## Li2 Ni1 O4 Tc1 in P2/c, no. 13
r2SCAN+U results
largest atomic moment: 1.67 μB
magnetisation: 0.00 T
lead of parallel spins over the best other order: -33.2 meV per magnetic atom

## GdTiGe in I4/mmm
DFT-PBE results
largest atomic moment: 7.22 μB
magnetisation: 1.57 T
size of the spin polarisation at Fermi level: 8 %
lead of parallel spins over the best other order: 16 meV per magnetic atom
observed: saturation moment per atom = 2.333 μB (polycrystal, 10 K, saturation magnetisation)

## Ba2FeTaO6 in Fm-3m
DFT (r2SCAN) results
largest atomic moment: 3.96 μB
magnetisation: 0.00 T
lead of parallel spins over the best other order: -29 meV per magnetic atom

## Cr1 Na2 S2 in Ibam, no. 72
DFT (r2SCAN) results
largest atomic moment: 3.07 μB
magnetisation: 0.00 T
lead of parallel spins over the best other order: -191 meV per magnetic atom

## O12 Sn3 Sr4 V1 in P2₁, no. 4
r2SCANh results
largest atomic moment: 0.73 μB
magnetisation: 0.00 T
lead of parallel spins over the best other order: 0.0 meV per magnetic atom

## Fe1 Li2 O3 in C2, no. 5
r2SCAN+U results
largest atomic moment: 3.95 μB
magnetisation: 0.00 T
lead of parallel spins over the best other order: -9 meV per magnetic atom

## Co1 O5 Si2 in Cccm, no. 66
r2SCAN+U results
largest atomic moment: 2.49 μB
magnetisation: 0.00 T
lead of parallel spins over the best other order: -19 meV per magnetic atom

## Cr3Te4 in R-3m
r2SCAN+rVV10 results
remark: the magnetic order is undecided
largest atomic moment: 3.66 μB
magnetisation: 0.66 T
size of the spin polarisation at Fermi level: 97 %
lead of parallel spins over the best other order: 1 meV per magnetic atom
observed: Cr3Te4 (C2/m): saturation moment per atom = 0.857 μB (approximate, printed per Cr atom); Cr3Te4 (monoclinic, C2/m): ordered moment = 2.68 μB (single crystal, for Cr, 3 K, field-dependent magnetization M(H))